delafossite copper indium oxide
functional: hybrid DFT (HSE06)
calculated smallest direct band-gap energy E<sub>g</sub>,dir: 2.64 eV

cubic Rb<sub>2</sub>Pb<sub>2</sub>S<sub>3</sub> (space group I2<sub>1</sub>3)
functional: hybrid DFT (HSE06)
calculated smallest direct band-gap energy E<sub>g</sub>,dir: 2.21 eV
calculated band-gap energy (incl. SOC): 1.35 eV

triclinic LiV<sub>4</sub>O<sub>5</sub>F<sub>7</sub> (space group P1)
functional: r2SCAN+U
calculated smallest direct band-gap energy E<sub>g</sub>,dir: 0.88 eV

SrAl2S4 (space group Fddd)
functional: hybrid DFT (HSE06)
calculated smallest direct band-gap energy E<sub>g</sub>,dir: 4.85 eV
calculated band-gap energy (incl. SOC): 4.81 eV

Li2B2S5 (space group Cmcm)
functional: hybrid DFT (HSE06)
calculated smallest direct band-gap energy E<sub>g</sub>,dir: 3.50 eV

Ni6O7 (space group P-1)
functional: r2SCAN+U
calculated smallest direct band-gap energy E<sub>g</sub>,dir: 0.63 eV

GdCuO2 (space group R-3m)
functional: r2SCAN+U+rVV10
calculated smallest direct band-gap energy E<sub>g</sub>,dir: 3.32 eV

beta-tetraphosphorus pentasulfide
functional: r2SCAN+D4
calculated smallest direct band-gap energy E<sub>g</sub>,dir: 2.55 eV

rhombohedral YAlCO (space group R-3m)
functional: hybrid DFT (HSE06)
calculated smallest direct band-gap energy E<sub>g</sub>,dir: 1.96 eV

cubic Rb<sub>2</sub>KAsF<sub>6</sub> (space group Fm-3m)
functional: hybrid DFT (HSE06)
calculated smallest direct band-gap energy E<sub>g</sub>,dir: 5.92 eV

monoclinic MgZn<sub>2</sub>Se<sub>3</sub> (space group Cc)
functional: hybrid DFT (HSE06)
calculated smallest direct band-gap energy E<sub>g</sub>,dir: 2.84 eV

rhombohedral RbBiSe<sub>2</sub> (space group R-3m)
functional: hybrid DFT (HSE06)
calculated smallest direct band-gap energy E<sub>g</sub>,dir: 2.12 eV
calculated band-gap energy (incl. SOC): 1.15 eV

monoclinic HoICl<sub>2</sub> (space group C2/m)
functional: hybrid DFT (HSE06)
remark: 4f levels left out
calculated smallest direct band-gap energy E<sub>g</sub>,dir: 4.67 eV

Ba3Si6O9N4 (space group P3)
functional: hybrid DFT (HSE06)
calculated smallest direct band-gap energy E<sub>g</sub>,dir: 6.33 eV

α-sodium metathioantimonite
functional: hybrid DFT (HSE06)
calculated smallest direct band-gap energy E<sub>g</sub>,dir: 1.59 eV
measured: NaSbS2 (alloy, Fm-3m): smallest direct gap = 2.0 eV (film, optical absorption)

CaMnSe2 (space group R-3m)
functional: hybrid DFT (HSE06)
calculated smallest direct band-gap energy E<sub>g</sub>,dir: 2.92 eV
calculated band-gap energy (incl. SOC): 2.79 eV

Cs2Sr3Br8 (space group C2/m)
functional: hybrid DFT (HSE06)
calculated smallest direct band-gap energy E<sub>g</sub>,dir: 5.79 eV

triclinic BaMg<sub>3</sub>TiN<sub>4</sub> (space group P-1)
functional: hybrid DFT (HSE06)
calculated smallest direct band-gap energy E<sub>g</sub>,dir: 2.82 eV

tetragonal Li<sub>2</sub>Sr<sub>3</sub>Sc<sub>2</sub>O<sub>5</sub>S<sub>2</sub> (space group I4/mmm)
functional: hybrid DFT (HSE06)
calculated smallest direct band-gap energy E<sub>g</sub>,dir: 4.73 eV

h-lithium tetrahydridoborate
functional: hybrid DFT (HSE06)
calculated smallest direct band-gap energy E<sub>g</sub>,dir: 8.48 eV

Si2ON2 (space group Cmc21)
functional: hybrid DFT (HSE06)
calculated smallest direct band-gap energy E<sub>g</sub>,dir: 6.68 eV

tetragonal Cu<sub>2</sub>InAlS<sub>4</sub> (space group I-4)
functional: hybrid DFT (HSE06)
calculated smallest direct band-gap energy E<sub>g</sub>,dir: 2.07 eV

orthorhombic La<sub>2</sub>CoO<sub>4</sub>
functional: hybrid DFT (HSE06)
calculated smallest direct band-gap energy E<sub>g</sub>,dir: 3.07 eV

trigonal CdMnS<sub>2</sub> (space group P3m1)
functional: hybrid DFT (HSE06)
calculated smallest direct band-gap energy E<sub>g</sub>,dir: 2.85 eV

orthorhombic C<sub>4</sub>N<sub>4</sub>Te (space group P2<sub>1</sub>2<sub>1</sub>2<sub>1</sub>)
functional: hybrid DFT (HSE06)
calculated smallest direct band-gap energy E<sub>g</sub>,dir: 2.25 eV

orthorhombic RaSbO<sub>2</sub>Cl (space group Cmcm)
functional: hybrid DFT (HSE06)
calculated smallest direct band-gap energy E<sub>g</sub>,dir: 3.81 eV

trigonal AlGeSe<sub>3</sub> (space group P-31m)
functional: hybrid DFT (HSE06)
calculated smallest direct band-gap energy E<sub>g</sub>,dir: 2.35 eV
calculated band-gap energy (incl. SOC): 1.93 eV

monoclinic NaCa<sub>2</sub>IO<sub>6</sub> (space group P2<sub>1</sub>/c)
functional: hybrid DFT (HSE06)
calculated smallest direct band-gap energy E<sub>g</sub>,dir: 5.11 eV

Zn5TeSe4 (space group I-4m2)
functional: hybrid DFT (HSE06)
calculated smallest direct band-gap energy E<sub>g</sub>,dir: 1.99 eV
calculated band-gap energy (incl. SOC): 1.76 eV
theoretical density: 5.26 g cm⁻³
energy relative to competing phases: 14 meV/atom

delafossite copper(I) ferrite
functional: hybrid DFT (HSE06)
calculated smallest direct band-gap energy E<sub>g</sub>,dir: 1.62 eV
theoretical density: 5.49 g cm⁻³
measured: density = 5.41 g/cm³ (delafossite, natural mineral)

MgHgF4 (space group C2/c)
functional: hybrid DFT (HSE06)
calculated smallest direct band-gap energy E<sub>g</sub>,dir: 4.50 eV
calculated band-gap energy (incl. SOC): 4.18 eV

NaGdCl4 (space group P-1)
functional: hybrid DFT (HSE06)
calculated smallest direct band-gap energy E<sub>g</sub>,dir: 5.84 eV